According to DFT-PBEsol, Cd3SSe2 (space group No. 9) has an enthalpy of formation of -0.59 eV per atom.
At the DSH level, barium strontium molybdenum oxide (BaSrMo2O8) (space group No. 6) ((100) plane strained biaxially by +1.6%) shows a computed band gap Eg of 7.55 eV. When BaSrMo2O8 (alloy, I41/a) is measured, the band gap is 4.71 eV (nanostructure, UV-visible absorption).
According to PET-OMAD-S (machine-learned potential), magnesium indium telluride (space group No. 87) has a lowest ω_opt(Γ) (< 0 if imaginary) of 30.48 cm-1.
According to hybrid DFT (HSE06), ZnBeGe2Sb3P (space group No. 1) has a computed lowest direct band-gap energy E_dir of 1.031 eV and a hole eff. mass (directional harmonic avg.) of 0.142 m_e.
At the optB88-vdW level, VMoN2 (space group P312) shows an enthalpy of formation of -0.93 eV per atom.
At the DFT-PBEsol level, palladium platinum hydride (PdPtH6) (space group No. 148) ((10-10) plane strained biaxially by +0.8%) shows a DOS near EF (about ±0.2 eV) of 0.134 states/eV per atom, a strain-induced change in total energy of 0.079 meV atom⁻¹ and a ⟨σ∥⟩ (tension positive) of 0.422 GPa.
According to TPSS, MoZrSe3Te (space group No. 156) ((0001) biaxial strain, ε∥ = +1%, ε⊥ = 0) has a DOS near EF (about ±0.2 eV) of 0.382 states/eV per atom.
At the GAM level, mercury zinc telluride (Hg3ZnTe4) (space group No. 121) shows an atomic volume of 37.3 Å³/atom.
At the DFT (r2SCAN) level, Cu2HgSiSeTe3 (space group Cm) (-1.2% uniaxial strain along [100]) shows a strain-induced change in total energy of 0.726 meV atom⁻¹ and a σ_uniaxial (tensile > 0) of -0.737 GPa.
At the DD-r²SCANH+SOC level, HfSn2PtS8 (space group C2/m) (+3% biaxial strain in the (100) plane) shows a computed band gap Eg of 1.70 eV.
According to DFT (r2SCAN), intermetallic Hf4IrAu (space group No. 123) has a DOS near EF (about ±0.2 eV) of 0.470 states/eV per atom.
At the DFT (LDA) level, barium calcium copper phosphide (BaCaCu2P2) (space group No. 164) shows a DOS near EF (about ±0.2 eV) of 0.203 states/eV per atom.